DFT results

Q: What does r2SCAN+rVV10 give for Al (111) [Fm3̄m] covered by LaMg₂ (111) [Fd3̄m]?
A: The work of separation per unit area is 1.97 J m⁻², the minimum interfacial distance is 2.82 Å and the work function difference (LaMg₂ minus Al) is -1.00 eV.

Task: estimate the r2SCAN+rVV10 result for Pnma CaTiO3(100) on Fm-3m GeTe(110).
Answer: work of separation per unit area 0.421 J m⁻², minimum interfacial distance 1.94 Å and interface dipole Δ -0.682 eV

Q: What does DFT-r2SCAN give for Ca₅Ge₃ deposited on Si (001)?
A: The specific interface energy γi is 0.155 J m⁻².

Task: estimate the DFT-r2SCAN result for Ruddlesden–Popper Ba₃Sn₂O₇.
Answer: K0 125 GPa

Task: estimate the r2SCAN+rVV10 with HSE06 band edges result for GaSb (110) [F4̄3m] with a WSe₂ (0001) [P6₃/mmc] overlayer, fit 3.
Answer: barrier height for holes going from WSe₂ to GaSb -0.544 eV and barrier height for electrons going from GaSb to WSe₂ 0.257 eV

Q: What does HSE06 with spin–orbit coupling give for the interface of InAs₁₋ₓSbₓ (x = 0.0625) with InₓAl₁₋ₓAs (x = 0.8125), (001) orientation, at the in-plane lattice constant of InAs?
A: The barrier height for electrons going from InAs₀.₉₃₇₅Sb₀.₀₆₂₅ to In₀.₈₁₂₅Al₀.₁₈₇₅As is 0.236 eV, the barrier height for holes going from InAs₀.₉₃₇₅Sb₀.₀₆₂₅ to In₀.₈₁₂₅Al₀.₁₈₇₅As is 0.141 eV, the calculated band gap Eg of InAs₀.₉₃₇₅Sb₀.₀₆₂₅ is 0.212 eV and the calculated band gap Eg of In₀.₈₁₂₅Al₀.₁₈₇₅As is 0.589 eV.

Q: What does r2SCAN+rVV10 give for InBr (110) [Cmcm] covered by LaRh₂ (110) [Fd3̄m]?
A: The minimum interfacial distance is 2.54 Å and the interface dipole Δ is -1.04 eV.

Q: What does r2SCAN+rVV10 with HSE06 band edges give for C2/m BiS2(10-1) on F-43m InP(100)?
A: The barrier height for holes going from BiS₂ to InP is 0.0343 eV and the barrier height for electrons going from InP to BiS₂ is 0.0786 eV.

Q: What does r2SCAN+rVV10 give for HfTe₂ (0001) [P3̄m1] covered by HfH₂ (101) [I4/mmm]?
A: The work of separation per unit area is 0.717 J m⁻², the minimum interfacial distance is 2.68 Å and the work function difference (HfH₂ minus HfTe₂) is -1.02 eV.

Task: estimate the r2SCAN+rVV10 result for BaTiO₃ (100) [P4mm] covered by Si₃Ge (110) [P4̄m2] [diamond structure (100)].
Answer: work of separation per unit area 1.73 J m⁻², minimum interfacial distance 1.65 Å and interface dipole Δ 0.305 eV

Q: What does an optimally tuned hybrid with spin-orbit coupling give for BiNbO4 [Pnna]?
A: The calculated VBM–CBM gap is 4.39 eV.
In experiments on BiNbO4 (Pnna), the optical gap is 3.08 eV (at an unstated temperature, by diffuse reflectance, on a polycrystal).

Task: estimate the r2SCAN+rVV10 result for P63/mmc PtSn(10-11) on C2/m Ga2O3(100) (remark: this method failed a lab check: work of separation).
Answer: work of separation per unit area 0.764 J m⁻²

Task: estimate the r2SCAN+rVV10 with HSE06 band edges result for a bilayer with PtSTe on top of MoSe₂ (remark: this method failed a lab check: barrier for holes).
Answer: barrier height for holes going from MoSe₂ to PtSTe -0.598 eV

Q: What does r2SCAN+rVV10 with HSE06 band edges give for the Mg (101̄1) [P6₃/mmc]/RbDyS₂ (101̄4) [R3̄m] interface (remark: this method failed a lab check: a barrier's change between two metals on one substrate; 4f levels left out)?
A: The barrier height ΦBn is 0.447 eV and the barrier height ΦBp is 2.69 eV.

Q: What does r2SCAN+rVV10 with HSE06 band edges give for the TaN (100)/single-layer ZrSe₂ contact (remark: this method failed a lab check: a barrier's change between two contacts, against spectra)?
A: The barrier height ΦBn is 0.230 eV and the barrier height ΦBp is 0.812 eV.

Task: estimate the r2SCAN+rVV10 with HSE06 band edges result for I4/mmm TiAl3(101) on P42/mnm NiF2(101) (remark: this method failed a lab check: a barrier's change between two metals on one substrate).
Answer: barrier height ΦBn 2.38 eV and barrier height ΦBp 3.61 eV

Task: estimate the r2SCAN+rVV10 result for P42/mnm MoO2(100) on R-3m CdCN2(01-12), fit 2 (remark: this method failed a lab check: work of separation).
Answer: work of separation per unit area 0.652 J m⁻²

Task: estimate the r2SCAN+rVV10 result for Y₂BiO₂ (101) [I4/mmm] covered by Al (110) [Fm3̄m].
Answer: work of separation per unit area 1.17 J m⁻², minimum interfacial distance 1.80 Å and work function difference (Al minus Y₂BiO₂) 1.69 eV

Q: What does r2SCAN+rVV10 with HSE06 band edges give for Au(111) on Ta2O5(100) (B-type pentoxide structure)?
A: The barrier height ΦBn is 0.842 eV.
In experiments on Au on Ta2O5, the Schottky barrier for electrons is 1.6 eV (film, 298 K, gas-anodized oxide, Schottky emission).

Q: What does r2SCAN+rVV10 give for Na₂PtO₂ (010) [Immm] covered by ThP (100) [Fm3̄m]?
A: The minimum interfacial distance is 2.61 Å and the interface dipole Δ is 0.663 eV.

Q: What does r2SCAN+rVV10 give for InSe (0001) [R3m] covered by AlGaAs₂ (100) [P4̄m2] [zincblende (110)]?
A: The work of separation per unit area is 0.195 J m⁻², the minimum interfacial distance is 3.47 Å and the interface dipole Δ is -0.000369 eV.

Task: estimate the r2SCAN with HSE06 band edges result for Au₃Hf on a-ZrO₂ (remark: a learned potential made the glass; doubtful).
Answer: barrier height ΦBp 3.83 eV

Task: estimate the DFT-r2SCAN result for the (103) face of Mo7 Ti1 [P4/mmm].
Answer: surface energy 3.30 J m⁻²

Q: What does r2SCAN with HSE06 band edges give for TiGe₂ deposited on AlSb (001) (remark: this method failed a lab check: a barrier's change between two contacts on one III–V crystal; this method failed a lab check: a barrier's change between two nitrides or other such compounds on Si or Ge)?
A: The barrier height ΦBn is 0.804 eV and the barrier height ΦBp is 0.767 eV.

Task: estimate the r2SCAN+rVV10 with HSE06 band edges result for ZnGeAs₂ (100) [I4̄2d] with a Bi₂GeO₅ (100) [Cmc2₁] overlayer, fit 2.
Answer: barrier height for holes going from Bi₂GeO₅ to ZnGeAs₂ -3.01 eV and barrier height for electrons going from ZnGeAs₂ to Bi₂GeO₅ -0.501 eV

Task: estimate the r2SCAN+rVV10 with HSE06 band edges result for Immm Li2PdO2(001) on P3221 SiO2(01-11).
Answer: barrier height for holes going from Li₂PdO₂ to SiO₂ 3.48 eV and barrier height for electrons going from SiO₂ to Li₂PdO₂ -1.14 eV

Q: What does r2SCAN+rVV10 give for PbTiO₃ (100) [P4mm] covered by NbB₂ (101̄1) [P6/mmm]?
A: The minimum interfacial distance is 1.45 Å and the interface dipole Δ is 0.482 eV.

Task: estimate the r2SCAN+rVV10 result for WSe₂ (0001) [P6₃/mmc] covered by Si₂N₂O (010) [Cmc2₁].
Answer: work of separation per unit area 0.282 J m⁻², minimum interfacial distance 3.14 Å and interface dipole Δ 0.256 eV

Task: estimate the r2SCAN+rVV10 with HSE06 band edges result for RbBr (100) [Fm3̄m] with a BaTe (100) [Fm3̄m] overlayer.
Answer: barrier height for holes going from BaTe to RbBr 2.66 eV and barrier height for electrons going from RbBr to BaTe -0.653 eV

Q: What does r2SCAN+rVV10 with HSE06 band edges give for Fm-3m YSe(100) on P41212 SiO2(100) (remark: this method failed a lab check: a barrier's change between two metals on one substrate)?
A: The barrier height ΦBn is 2.52 eV and the barrier height ΦBp is 5.04 eV.

Q: What does r2SCAN+rVV10 with HSE06 band edges give for the NbC (100)/single-layer PtSe₂ contact (remark: this method failed a lab check: a barrier's change between two contacts, against spectra)?
A: The barrier height ΦBn is 0.549 eV and the barrier height ΦBp is 1.19 eV.

Task: estimate the DFT-r2SCAN result for Al1 Ge1 Ni1 [F4̄3m].
Answer: magnetization M 0.00 Bohr magnetons per atom